Calculated properties

r2SCAN gives PdPt2Bi2 in R-3m (remark: without LO-TO splitting) a highest phonon wavenumber at q = 0 (without LO–TO splitting) of 157 cm-1.

MACE-MPA-0 (machine-learned potential) predicts that CuS in P63mc (remark: without LO-TO splitting) has a highest phonon wavenumber at q = 0 (without LO–TO splitting) of 302 cm-1. In experiments on CuS (P63/mmc), the highest zone-centre phonon is 475 cm⁻¹ (film, Raman spectroscopy).

PET-OMat-S (machine-learned potential) gives ZrPd in P4/nmm (same cell size and shape as TaPd) (remark: without LO-TO splitting) a highest phonon wavenumber at q = 0 (without LO–TO splitting) of 218 cm-1.

r2SCAN gives Rb2AgZrOF5 in I4mm (remark: without LO-TO splitting) a highest phonon wavenumber at q = 0 (without LO–TO splitting) of 795 cm-1.

PET-OMat-S (machine-learned potential) predicts that K2InTlI6 in R3 (remark: without LO-TO splitting) has a highest phonon wavenumber at q = 0 (without LO–TO splitting) of 116 cm-1.

r2SCAN gives CrNi2 in P6_3/mmc (remark: doubtful; without LO-TO splitting) a highest phonon wavenumber at q = 0 (without LO–TO splitting) of 300 cm-1.

PBEsol predicts that KSbF6 in Fm-3m (remark: without LO-TO splitting) has a highest phonon wavenumber at q = 0 (without LO–TO splitting) of 642 cm-1.

PBEsol gives BeTe in P42/mnm (remark: without LO-TO splitting) a highest phonon wavenumber at q = 0 (without LO–TO splitting) of 511 cm-1. As measured, BeTe (F-43m) has a highest zone-centre phonon of 461 cm⁻¹ (film, Raman scattering).

PBEsol predicts that IrB2 in Pmmn (remark: without LO-TO splitting) has a highest phonon wavenumber at q = 0 (without LO–TO splitting) of 747 cm-1.

vdW-DF-cx predicts that infinite-layer SrCuO2 in P4/mmm (+4.5% shear strain between [110] and [001]) (remark: without LO-TO splitting) has a highest phonon wavenumber at q = 0 (without LO–TO splitting) of 515 cm-1. Measurements on unstrained SrCuO2 (Cmcm) find a highest zone-centre phonon of 580 cm⁻¹ (single crystal, polarized far-infrared reflectivity fit).

PBEsol gives HfPdCu in I4mm (remark: without LO-TO splitting) a highest phonon wavenumber at q = 0 (without LO–TO splitting) of 197 cm-1.

HSE06 predicts that CaF2-type PtAl2 (sheared by +3.38% between the [001] and [110] axes) (remark: without LO-TO splitting) has a highest phonon wavenumber at q = 0 (without LO–TO splitting) of 298 cm-1.